First-principles data

Q: What does r²SCAN give for LiRhIn2 (Fm-3m)?
A: The magnetization M is 0.00 μB/atom.

In experiments on KC8 (Fddd), the formation enthalpy is -32.1 kJ/mol.
Q: What does r²SCAN give for KC8 (Fddd)?
A: The ΔHf is -0.05 eV/atom.

Q: What does r²SCAN+rVV10 give for Sr3CdIn6Sn4 (Immm)?
A: The magnetization M is 0.00 μB/atom.

Q: What does r²SCAN give for Rb2SnO2 (P2_12_12_1)?
A: The ρ_calc is 4.37 g/cm³, the E_hull (compound itself excluded from the hull) is -14 meV/atom and the cohesive energy per atom is 3.60 eV/atom.

Experiment gives ScCrO3 (Pnma) a Néel temperature of 73 K (by magnetic susceptibility and heat capacity).
Task: estimate the r²SCAN fit to orders, Monte Carlo result for ScCrO3 (Pnma) (transition: Néel).
Answer: T_N (fit to magnetic configurations) 61 K

Task: estimate the r²SCAN result for a NdMgNi4H4(1 1 0) slab (Pmn2_1).
Answer: WF 3.90 eV

Task: estimate the PBEsol result for a Hf3Ge2(2 2 1) slab (P4/mbm).
Answer: WF 4.07 eV

Q: What does r²SCAN give for Y3Mg2Pd3 (Cmcm)?
A: The ΔHf is -0.70 eV/atom.